With DFT (PBEsol), we obtain for scheelite-type ZrGeO4 a C33 of 320 GPa, a C44 of 73.3 GPa and a C66 of 91.6 GPa.
In experiments on La2Ti2O7 (P21), the band gap is 3.8 eV (monoclinic perovskite). Calculations on layered perovskite La2Ti2O7 [P21] (using the r²SCAN-relaxed structure) with DD-r2SCANH with spin-orbit coupling yield a calculated band gap of 5.03 eV.
Calculations on α-CuSCN with r2SCAN meta-GGA yield a ΔE_f of 0.14 eV/atom.
Experiment gives Y2SiO5 (C2/c) a volume of 13.32 Å³/atom (diffraction). With r2SCAN+D4, we obtain for X2-Y2SiO5 [C2/c] an atomic volume of 13.3 Å^3/atom.